Task: estimate the hybrid DFT (HSE06) result for CrPdFe₂Ni₂ (Imm2) (remark: not the ground state).
Answer: formation energy from the elements -0.07 eV atom⁻¹

Task: estimate the rVV10 result for Pt₃TeS₂Se₃ (Cm) (-3% [010] uniaxial strain, lateral dimensions fixed) (remark: without LO-TO splitting).
Answer: highest Γ-point phonon frequency 295 cm^-1

Task: estimate the DFT (r2SCAN) result for Cu₂Pt (Cmcm).
Answer: λ 0.105 and 300 K electron mean free path 35.89 nm

Q: What does r2SCAN+SOC give for Zr3In2Si (P4/mmm) (on the lattice of Zr3In2Al)?
A: The calculated band gap is 0.00 eV.

Task: estimate the hybrid DFT (HSE06) result for NbMoCo₂ (Cmmm).
Answer: calculated band gap 0.00 eV

Task: estimate the hybrid DFT (HSE06) result for Ni₆In₅Sn (R32) (under +0.75% shear between [0001] and [11̄00]).
Answer: density of states N(E) averaged over approximately EF ± 0.4 eV 0.349 states/eV per atom, E_strained − E_unstrained 0.144 meV per atom and τ_shear 0.373 GPa

Task: estimate the OFR2 result for zinc-blende AlP (F-43m).
Answer: calculated band gap 1.68 eV
Experiment gives AlP (F-43m) a band gap of 2.5 eV.

Task: estimate the DFT (r2SCAN) result for Cs₄Rb₂OTe₂ (C2/m).
Answer: calculated band gap 2.02 eV